Calculations on tetragonal CdF2Na2O (space group I4/mmm) with r2SCAN+rVV10 yield a net moment of 0.00 μB per atom.

Calculations on zavaritskite (bismuthyl fluoride) with r2SCAN yield an energy of formation of -1.94 eV per atom.

With r2SCAN+rVV10, we obtain for triclinic Bi2O5Ru (space group P-1) a largest atomic moment of 0.54 μB, a magnetisation of 0.00 T and a lead of parallel spins over the best other order of -6 meV per magnetic atom.

With r2SCAN, we obtain for monoclinic zinc aluminum sulfide (space group Cc) a volume of 25.5 Å³ per atom. Measurements on ZnAl2S4 (Fd-3m) find a volume of 17.88 Å³/atom (diffraction).

Calculations on hexagonal Ba2NiP3Zn2 (space group P6_3/mmc) with r2SCAN (remark: the magnetic order is undecided) yield a net moment of 0.04 μB per atom.

Calculations on rhombohedral I2OTb2 (space group R-3m) with rev-vdW-DF2 (remark: 4f moments left out) yield a net moment of a free layer of 0 μB per nm².

Calculations on hexagonal AsBMn6Nb6Si4 (space group P-62m) with r2SCAN yield a shear modulus of 116 GPa and a Young's modulus of 281 GPa.

With r2SCAN+rVV10, we obtain for monoclinic Co2HMnO6(40-1) surface (space group Cm) a surface energy of 1.42 J/m².